Computed values

In₂SeS in P3̄m1, 2D sheet, 3 layers
functional: rSCAN
remark: doubtful
electron affinity χ: 4.6 eV

ZnSiN2 in R3m, (11-20) surface, 4.6 Å film
functional: HSE06@PBE
electron affinity χ: 4.3 eV

cubic potassium hexabromoplatinate(IV), (111) slab, 11.5 Å film
functional: SCAN
electron affinity χ: 4.9 eV

AsSbBr₃I₃, 2D sheet
functional: r2SCAN
remark: doubtful
electron affinity χ: 3.9 eV

AsPTe₃ in C2/m, 2D sheet, 1 layer
functional: r2SCAN
electron affinity χ: 4.1 eV

Hf₂ZrS₆, 2D sheet
functional: PBE
electron affinity χ: 5.2 eV

lanthanum yttrium oxide (010) in P2₁/m, 3.7 Å film
functional: LDA
electron affinity χ: 1.7 eV

geikielite (MgTiO3) in R-3, (0001) surface, 14.0 Å film
functional: r2SCAN
electron affinity χ: 1.6 eV

MgCdZn₂O₄ (010) in Cm, 6.7 Å film
functional: HSE06@PBE
electron affinity χ: 4.1 eV

t-lanthanum niobate (001), 14.7 Å film
functional: PBE
electron affinity χ: 3.0 eV

Sn₄S₃Se in Pm, 2D sheet, 1 layer
functional: LDA
remark: doubtful
electron affinity χ: 3.7 eV

A-type yttrium oxide (0001), 5.9 Å film
functional: HSE06@PBE
electron affinity χ: 2.1 eV
expt.: Y2O3 (Ia-3): electron affinity = 1.84 eV

orthorhombic thallium fluoride in Pbcm, 2D sheet, 2 layers
functional: LDA
electron affinity χ: 2.8 eV

BiSb₃Te₆ in Cm, 2D sheet, 2 layers
functional: PBE+D3
electron affinity χ: 4.3 eV

stishovite (silica), (100) slab, 6.3 Å film
functional: PBEsol
electron affinity χ: 4.1 eV
expt.: SiO2 (amorphous): electron affinity = 0.9 eV (300 K, approximate)

bismuth telluride in R3̄m, 2D sheet, 1 layer
functional: vdW-DF-cx
electron affinity χ: 4.3 eV
expt.: Bi2Te3 (R-3m): electron affinity = 5.2 eV

Ge₂AsP, Si incorporated on the As sublattice (site 3 of 3) in a sheet, 16.7% Si
functional: PBE+D3(BJ)
remark: doubtful
electron affinity χ: 4.8 eV

InAl₂Sb₃ (112̄0) in P3m1, 9.0 Å film
functional: PBE
electron affinity χ: 3.9 eV

tin dioxide (101̄0) in P3₁21, 10.6 Å film
functional: r2SCAN
electron affinity χ: 6.3 eV
expt.: SnO2 (P42/mnm): electron affinity = 4.45 eV

tetradymite-type Bi₂Se₂Te, 2D sheet, 1 layer
functional: HSE06@PBE
electron affinity χ: 4.5 eV

zinc-blende ZnS (110) in F4̄3m, 9.6 Å film
functional: HSE06@PBE
electron affinity χ: 3.5 eV
expt.: electron affinity = 3.8 eV ((110) face, photoemission ionisation energy minus band gap)

rhombohedral bismuth triiodide, 2D sheet, 1 layer
functional: PBE+D3(BJ)
electron affinity χ: 3.9 eV

Hf₄ZrSe₁₀ in C2/m, 2D sheet, 1 layer
functional: PBE+D3(BJ)
electron affinity χ: 5.0 eV

AlGaAs₂ (010) in Cm, 17.9 Å film
functional: LDA
electron affinity χ: 4.1 eV